How well do first-principles methods describe ScAgP2S6 (P-31c)?

### Lattice constant c
| source | value | notes |
|---|---|---|
| PBE+D3(BJ) | 12.64 Å | calculated |
| r²SCAN+D3(BJ) | 12.83 Å | calculated |
| lab | 12.897 Å | diffraction |

### Volume
| source | value | notes |
|---|---|---|
| HSE06+D3 | 20.2 Å³/atom | calculated |
| r²SCAN | 22.43 Å³/atom | calculated |
| PET-MAD-S 1.6+D3(BJ) (machine-learned potential) | 21.05 Å³/atom | calculated |
| PET-OMAD-S+D3(BJ) (machine-learned potential) | 19.15 Å³/atom | calculated |
| rev-vdW-DF2 | 21.02 Å³/atom | calculated |
| PBE+D3(BJ) | 20.51 Å³/atom | calculated |
| r²SCAN+D3(BJ) | 21.02 Å³/atom | calculated |
| LDA | 19.68 Å³/atom | calculated |
| GGA-PBE | 25.22 Å³/atom | calculated |
| r²SCAN+rVV10 | 21.24 Å³/atom | calculated |
| r²SCAN+D4 | 21.36 Å³/atom | calculated |
| lab | 21.28 Å³/atom | diffraction |

### Lattice constant a
| source | value | notes |
|---|---|---|
| r²SCAN+D3(BJ) | 6.151 Å | calculated |
| PBE+D3(BJ) | 6.12 Å | calculated |
| lab | 6.174 Å | diffraction |